{"compound": "D023 HfAl₃", "system": "under biaxial strain of +3% in the (110) plane, other dimensions fixed", "method": "DFT (PBE)", "N(E) within ~0.2 eV of EF [states/eV per atom]": 0.285, "strain energy [meV per atom]": 24.13, "mean in-plane stress σ∥ (positive = tensile) [GPa]": 6.932}
{"compound": "Mo₂Co", "space_group": "Fm3̄m", "method": "r2SCAN meta-GGA", "remark": "not the ground state", "N(E) within ~0.2 eV of EF [states/eV per atom]": 0.962, "average Fermi velocity [10⁵ m/s]": 4.263, "electron spin polarization in an energy window around EF [%]": -14.81}
{"compound": "Ni₃Pd", "space_group": "Fm3̄m", "method": "r2SCAN meta-GGA", "N(E) within ~0.2 eV of EF [states/eV per atom]": 1.023, "average Fermi velocity [10⁵ m/s]": 3.499, "electron spin polarization in an energy window around EF [%]": -74.62, "maximum local spin moment [μB]": 0.791}
{"compound": "Co₄GeSi", "space_group": "R3̄m", "method": "DFT (PBEsol)", "N(E) within ~0.2 eV of EF [states/eV per atom]": 1.400, "electron spin polarization in an energy window around EF [%]": -44.19, "maximum local spin moment [μB]": 0.458}
{"compound": "Ni₂GeSi", "space_group": "Pmc2₁", "system": "(001)-plane biaxial strain: +2.4%", "method": "DFT (PBEsol)", "N(E) within ~0.2 eV of EF [states/eV per atom]": 0.317, "strain energy [meV per atom]": 11.02, "mean in-plane stress σ∥ (positive = tensile) [GPa]": 5.674}
{"compound": "YAgGe", "space_group": "P6̄2m", "system": "-2% [112̄0] uniaxial strain", "method": "SCAN", "remark": "doubtful: the k-mesh, or the interpolation on it, may be too coarse", "N(E) within ~0.2 eV of EF [states/eV per atom]": 0.119}
{"compound": "LaCu2", "space_group": "P6/mmm", "system": "-1% biaxial strain in the (11-20) plane", "method": "PBE+D3", "N(E) within ~0.2 eV of EF [states/eV per atom]": 0.585, "average Fermi velocity [10⁵ m/s]": 5.510}
{"compound": "R8 Ge", "method": "DFT (PBE)", "N(E) within ~0.2 eV of EF [states/eV per atom]": 0.120}
{"compound": "HfSi", "space_group": "Cmmm", "method": "DFT (PBEsol)", "N(E) within ~0.2 eV of EF [states/eV per atom]": 0.405, "average Fermi velocity [10⁵ m/s]": 5.278}
{"compound": "MnFeAlAs", "space_group": "P2₁", "system": "-1% [100] uniaxial strain", "method": "DFT-LDA", "N(E) within ~0.2 eV of EF [states/eV per atom]": 0.834, "electron spin polarization in an energy window around EF [%]": -29.73, "maximum local spin moment [μB]": 1.816}
{"compound": "FePb3S4", "space_group": "Cmmm", "method": "DFT (PBEsol)", "N(E) within ~0.2 eV of EF [states/eV per atom]": 0.571, "electron spin polarization in an energy window around EF [%]": -96.76, "maximum local spin moment [μB]": 3.288}
{"compound": "CoPd", "space_group": "R-3m", "method": "revTPSS", "N(E) within ~0.2 eV of EF [states/eV per atom]": 1.121, "average Fermi velocity [10⁵ m/s]": 3.527, "electron spin polarization in an energy window around EF [%]": -74.08, "maximum local spin moment [μB]": 1.956, "measured": "CoPd (alloy, Fm-3m): ordered moment 2 μB (for Co, neutron diffuse scattering)"}
{"compound": "BiNb2SbS4", "space_group": "P-3m1", "system": "+0.5% biaxial strain in the (0001) plane", "method": "DFT-LDA", "N(E) within ~0.2 eV of EF [states/eV per atom]": 0.239}
{"compound": "In3Te4", "space_group": "R-3m", "method": "r2SCAN+rVV10", "N(E) within ~0.2 eV of EF [states/eV per atom]": 0.204}
{"compound": "LaAlPAs", "space_group": "P3m1", "system": "in the InAlPAs lattice", "method": "DFT (PBEsol)", "remark": "doubtful", "N(E) within ~0.2 eV of EF [states/eV per atom]": 0.137}
{"compound": "PbGe₃", "space_group": "P6̄m2", "system": "in the SnGe₃ lattice", "method": "DFT (PBE)", "N(E) within ~0.2 eV of EF [states/eV per atom]": 0.140}
{"compound": "AuSbSe2", "space_group": "R3m", "method": "DFT (PBE)", "N(E) within ~0.2 eV of EF [states/eV per atom]": 0.562, "average Fermi velocity [10⁵ m/s]": 7.012}
{"compound": "LiB₄Ge", "space_group": "Pmmm", "method": "DFT (PBE)", "N(E) within ~0.2 eV of EF [states/eV per atom]": 0.245}
{"compound": "NbMoSe₄", "system": "2D form", "method": "DFT (PBEsol)", "N(E) within ~0.2 eV of EF [states/eV per atom]": 0.665}
{"compound": "NaCl-type ScSb", "method": "DFT (PBE)", "N(E) within ~0.2 eV of EF [states/eV per atom]": 0.182, "average Fermi velocity [10⁵ m/s]": 6.493}
{"compound": "SnGe", "space_group": "F4̄3m", "method": "LDA (VWN)", "remark": "doubtful", "N(E) within ~0.2 eV of EF [states/eV per atom]": 0.075}
{"compound": "TiTaVSi₆", "space_group": "P2", "method": "DFT-LDA", "N(E) within ~0.2 eV of EF [states/eV per atom]": 0.300}
{"compound": "GePb₆C", "space_group": "Pm", "method": "PW91", "N(E) within ~0.2 eV of EF [states/eV per atom]": 0.454}
{"compound": "PtNi₅Al₂", "space_group": "R3̄m", "system": "pressurized to 2 GPa", "method": "DFT (PBE)", "N(E) within ~0.2 eV of EF [states/eV per atom]": 0.760}
{"compound": "η-AuSn₄", "space_group": "Ccce", "system": "(010)-plane biaxial strain: +0.75%", "method": "SCAN", "N(E) within ~0.2 eV of EF [states/eV per atom]": 0.417, "strain energy [meV per atom]": 0.969, "mean in-plane stress σ∥ (positive = tensile) [GPa]": 0.675}
{"compound": "BaMn₂P₂", "space_group": "I4/mmm", "method": "r2SCAN meta-GGA", "N(E) within ~0.2 eV of EF [states/eV per atom]": 0.522, "electron spin polarization in an energy window around EF [%]": -20.03, "maximum local spin moment [μB]": 1.871, "measured": "BaMn2P2 (ThCr2Si2-type tetragonal, I4/mmm): ordered moment 4.2 μB (powder, for Mn, neutron diffraction)"}
{"compound": "Li₂CdPb", "space_group": "Fm3̄m", "method": "PBE+D3", "N(E) within ~0.2 eV of EF [states/eV per atom]": 0.327, "average Fermi velocity [10⁵ m/s]": 10.48}
{"compound": "cubic SrRuO3", "space_group": "Pm-3m", "method": "r2SCAN meta-GGA", "N(E) within ~0.2 eV of EF [states/eV per atom]": 0.232, "electron spin polarization in an energy window around EF [%]": -65.55, "maximum local spin moment [μB]": 1.165, "measured": "SrRuO3 (perovskite, Pnma): ordered moment 1.4 μB (for Ru, neutron diffraction)"}
{"compound": "VSnS₄", "space_group": "P3̄m1", "system": "uniaxial strain ∥ [11̄00]: +2%, transverse dimensions constant", "method": "DFT-LDA", "N(E) within ~0.2 eV of EF [states/eV per atom]": 0.361, "electron spin polarization in an energy window around EF [%]": 81.81, "maximum local spin moment [μB]": 1.301, "strain energy [meV per atom]": 3.656, "uniaxial stress (tension positive) [GPa]": 2.748}
{"compound": "Ga₂TeS", "space_group": "R3̄m", "system": "(101̄0)-plane biaxial strain: +0.5%", "method": "revTPSS", "N(E) within ~0.2 eV of EF [states/eV per atom]": 0.440, "average Fermi velocity [10⁵ m/s]": 8.170}
{"compound": "TaTi₃Si₃Ge", "space_group": "Pm", "method": "DFT (PBEsol)", "N(E) within ~0.2 eV of EF [states/eV per atom]": 0.595}
{"compound": "2H-TaS₂", "space_group": "P6₃/mmc", "system": "pressurized to 1.5 GPa", "method": "PBE+D3(BJ)", "N(E) within ~0.2 eV of EF [states/eV per atom]": 0.749}